Computed values

Compound	Space group	Case	Method	Volume per atom [Å^3/atom]	expt.
hexagonal LiO (lithium oxide)	P-6m2, hexagonal	-	HSE06	8.2	LiO (P63/mmc): volume = 8.37 Å³/atom (diffraction)
HfZrSnSe6	P312	-	PET-OMat-S+D3(BJ) (machine-learned potential)	25.0	-
Ta2V3	Fmmm	at 8 GPa	rev-vdW-DF2	14.7	-
orthorhombic CsFeGeKTe4	I222, orthorhombic	-	PBEsol	33.6	-
trigonal AlHgITe	P3m1, trigonal	-	r²SCAN	37.5	-
TaNb2W2Mo	Cmmm	-	MACE-MPA-0 (machine-learned potential)	16.9	-
FePdCu2	P4mm	+2% uniaxial strain along [100]	MACE-MPA-0 (machine-learned potential)	13.1	-
tetragonal ScTiNi4Al2 intermetallic	P4/mmm, tetragonal	-	r²SCAN	13.0	-
Ba4Pd3PtTe4	C2	-	HISS	29.3	-
orthorhombic Hf3Ru intermetallic	Immm, orthorhombic	-	r²SCAN	19.4	-
tetragonal CaRhNiSi2 (calcium rhodium nickel silicide)	I-4m2, tetragonal	uniaxially strained by -1.2% along [110]	PBEsol	15.5	-
tetragonal YInAl2N4 (yttrium indium aluminum nitride)	I-4, tetragonal	+1.5% isotropic strain within the (001) plane	HSE06	13.2	-
orthorhombic Br2ClF4ILi4	Amm2, orthorhombic	-	r2SCAN+SOC	18.1	-
hexagonal TiPtIn intermetallic	P6_3/mmc, hexagonal	-	r²SCAN	17.3	-
cubic CCo6In2N	Fm-3m, cubic	-	r2SCAN+rVV10	11.1	-
cubic Cs3HO4Se	P-43m, cubic	-	HSE06	25.8	-
monoclinic CuAg2O (copper silver oxide)	C2/m, monoclinic	-	HSE06	14.0	-
tetragonal Sn2PbSi5 (tin lead silicide)	P-42m, tetragonal	-	SevenNet-0 (machine-learned potential)	26.5	-
Mg2Hg2S2SeTe	Cm	-	SG4	27.0	-
MgMoN2	P63/mmc	at 12 GPa	LDA	8.9	MgMoN2 (P63/mmc) at ambient pressure: volume = 9.68 Å³/atom (298 K, diffraction)
MgCd2HgTe4	I-42m	-	PET-OMAD-S (machine-learned potential)	34.1	-
rhombohedral Ti3Mo4 intermetallic	R-3m, rhombohedral	-	PBEsol	15.4	-
orthorhombic BMo	-	-1.6% isotropic strain within the (001) plane	HSE06	9.9	unstrained BMo (I41/amd): volume = 10.23 Å³/atom (diffraction)
Ba2Au2Sn	C2/m	-	HSE06	30.6	-